InB4N3P2 (Imm2, no. 44)
functional: r2SCAN
volume: 10.2 Å³ per atom

YInS2 (P6_3/mmc, no. 194)
functional: PBEsol
volume: 24.4 Å³ per atom

YTaAs (I4/mmm), +2.25% biaxial strain in the (001) plane, other dimensions held
functional: optB88-vdW
calculated band gap: 0.00 eV

MgCdGe2P4 (I-4, no. 82)
functional: PBEsol
remark: without LO-TO splitting
highest zone-center phonon: 380 cm⁻¹

RuPdNi2 (P4/mmm, no. 123)
functional: LDA
calculated band gap: 0.00 eV

AgHg2Ga (R3m)
functional: r2SCAN
density: 11.63 g/cm³
mean distance to the nearest neighbour: 2.933 Å
lattice constant a: 3.243 Å
lattice constant c: 27.22 Å
mean distance from the Hg site to its 12 nearest neighbours: 3.092 Å

SbNbO4 (Cmc2_1, no. 36)
functional: HSE06
lowest optical phonon at the zone centre (negative if imaginary): 69.20 cm⁻¹

ZrCuAuZn (F-43m, no. 216)
functional: MACE-MPA-0 (machine-learned potential)
remark: without LO-TO splitting
highest zone-center phonon: 161 cm⁻¹

PtTeS (P3m1, no. 156)
functional: r2SCAN
density of states within about 0.4 eV of the Fermi level: 0.266 states/eV per atom

PbP2O6 (C2/m, no. 12)
functional: r2SCAN
remark: without LO-TO splitting
highest zone-center phonon: 1259 cm⁻¹

CsAuF6 (R-3, no. 148), under biaxial strain of -3% in the (10-10) plane, other dimensions fixed
functional: PBEsol
remark: without LO-TO splitting
highest zone-center phonon: 617 cm⁻¹
expt.: unstrained CsAuF6 (R-3): highest zone-centre phonon 640 cm⁻¹ (powder, infrared absorption)

NaSbTe2 (R-3m, no. 166)
functional: r2SCAN
lattice constant a: 4.403 Å
lattice constant c: 22.72 Å
density: 5.223 g/cm³
mean distance to the nearest neighbour: 3.131 Å
expt.: NaSbTe2 (cubic, Fm-3m): density 5.24 g/cm³ (X-ray density, metastable, quenched)

CuC4N3 (Ima2, no. 46)
functional: rVV10
volume: 14.0 Å³ per atom

GeTe2 (P-3m1, no. 164)
functional: r2SCAN
density of states within about 0.4 eV of the Fermi level: 0.587 states/eV per atom

InGa2AlSb4 (I-42m)
functional: sX-LDA
calculated smallest direct gap: 0.709 eV
hole mass (harmonic mean over directions): 0.113 m_e

YSbO4 (Cmmm, no. 65)
functional: HSE06
calculated smallest direct gap: 3.048 eV
hole mass (harmonic mean over directions): 1.930 m_e

Li3NbO4 (I-42m)
functional: optB86b-vdW
calculated smallest direct gap: 5.282 eV

MgBiSbF8 (Cm, no. 8)
functional: HSE06+D3(BJ)
formation energy: -2.74 eV per atom

Sr2CuPdAl6 (Amm2, no. 38)
functional: r2SCAN
density: 4.096 g/cm³
mean distance to the nearest neighbour: 2.671 Å
lattice constant a: 6.104 Å
lattice constant b: 6.097 Å
lattice constant c: 11.05 Å
mean distance from Pd to its 5 nearest neighbours: 2.555 Å

HfTiNbAu (P4mm, no. 99)
functional: M06-SX
density of states within about 0.2 eV of the Fermi level: 0.600 states/eV per atom
mean Fermi velocity: 6.366 10⁵ m/s

LiBeP (P4/nmm, no. 129), +1.5% [001] uniaxial strain, lateral dimensions fixed
functional: PBEsol
hole mass (harmonic mean over directions): 0.355 m_e
energy relative to the unstrained cell: 0.843 meV/atom
uniaxial stress, positive in tension: 1.668 GPa

TiPt2Ge3 (Pm, no. 6)
functional: PBEsol
volume: 16.5 Å³ per atom

In3GaAsSb3 (R3m)
functional: PET-OMat-S (machine-learned potential)
volume: 33.2 Å³ per atom

CsMgSbBr6 (P312), at 1.5 GPa
functional: PET-OMat-S (machine-learned potential)
remark: without LO-TO splitting
highest zone-center phonon: 252 cm⁻¹

rocksalt YAs (Fm-3m, no. 225)
functional: r2SCAN
volume: 24.7 Å³ per atom
expt.: volume 24.21 Å³/atom (diffraction)

SrYAgS2Se (Cmcm, no. 63)
functional: PBEsol
remark: without LO-TO splitting
highest zone-center phonon: 276 cm⁻¹

Zr6C2N (P-31m, no. 162)
functional: r2SCAN+SOC
density of states within about 0.2 eV of the Fermi level: 0.847 states/eV per atom

PdAu2Zn (I-4m2, no. 119), with the lattice vectors of NiAu2Zn
functional: r2SCAN
resistivity times mean free path, ρλ (in the basal plane): 13.63 10⁻¹⁶ Ω m²
resistivity times mean free path, ρλ (along c): 7.092 10⁻¹⁶ Ω m²

BaSrAuAg (F-43m, no. 216)
functional: PBEsol
elastic Debye temperature: 156.4 K

In3Al3P2Sb4 (P3m1), on the lattice of Ga3Al3P2Sb4
functional: PBEsol
lowest optical phonon at the zone centre (negative if imaginary): 17.47 cm⁻¹

CdB2GeO6 (R-3, no. 148)
functional: PET-OMAD-S (machine-learned potential)
volume: 9.7 Å³ per atom

GaAl4SbAs4 (Imm2, no. 44), external pressure of 6 GPa
functional: GFN1-xTB (tight binding)
lowest optical phonon at the zone centre (negative if imaginary): -42.91 cm⁻¹